Computed values

formula, symmetry, case, method, result, observed
BaTiSe3, P3m1, +4.5% shear strain between [0001] and [11-20], optB88-vdW, calculated Eg (direct) 0.605 eV, unstrained BaTiSe3 (P31c): band gap = 0.2 eV (lowest absorption edge in polarised infrared transmission)
Ba2Pb4HfO8, I4/mmm, -, DFT-LDA, calculated Eg (direct) 0.956 eV, -
C54H58Sn2, P-1, -, PBE0, calculated Eg (direct) 1.617 eV, -
C7H4Cl2O, "P2_1, no. 4", -, DSH, calculated Eg (direct) 5.293 eV, -
Zn2CdTe3, "Cmc2_1, no. 36", -, HSE06@PBE, calculated Eg (direct) 1.822 eV, -
CaWO4, "I4_1/a, no. 88", "uniaxially strained by +3% along [001], zero transverse strain", vdW-DF3-opt1, calculated Eg (direct) 4.077 eV, -
CdInGaGeN4, "I-4, no. 82", under uniaxial strain of -1% in the [100] direction, LAK, calculated Eg (direct) 1.347 eV, -
PbCd4S3Se2, Imm2, -, DFT (PBEsol), calculated Eg (direct) 0.973 eV, -
wurtzite-derived Zn2PN3, -, under uniaxial strain of +1.2% in the [100] direction, HSE06 hybrid DFT, calculated Eg (direct) 5.002 eV; harmonic average of the effective mass of holes over crystal directions 0.825 m_e; strain energy 1.338 meV per atom; uniaxial stress σ (positive in tension) 3.437 GPa, -
InGaB2As4, "P1, no. 1", (001) in-plane biaxial strain of -0.75%, GW (G0W0 from HSE06), calculated Eg (direct) 0.907 eV, -
NaZnSeH, R-3m, -, DFT-LDA, calculated Eg (direct) 2.093 eV, -
AlGaN2, "P3m1, no. 156", -, HSE06@PBE, calculated Eg (direct) 4.219 eV, -
zinc-blende SiGe, -, -, HSE06 hybrid DFT, calculated Eg (direct) 2.581 eV, -
Pb5Cd2Se2Te5, "R3m, no. 160", -, r2SCAN meta-GGA, calculated Eg (direct) 0.979 eV, -
C4H10F4SiS2, P21/c, on the lattice of C4H10F4GeS2, SCAN0, calculated Eg (direct) 7.709 eV, -
NaLiGeTeO6, R3, -2% biaxial strain in the (0001) plane, evGW0@r2SCAN, calculated Eg (direct) 7.154 eV, -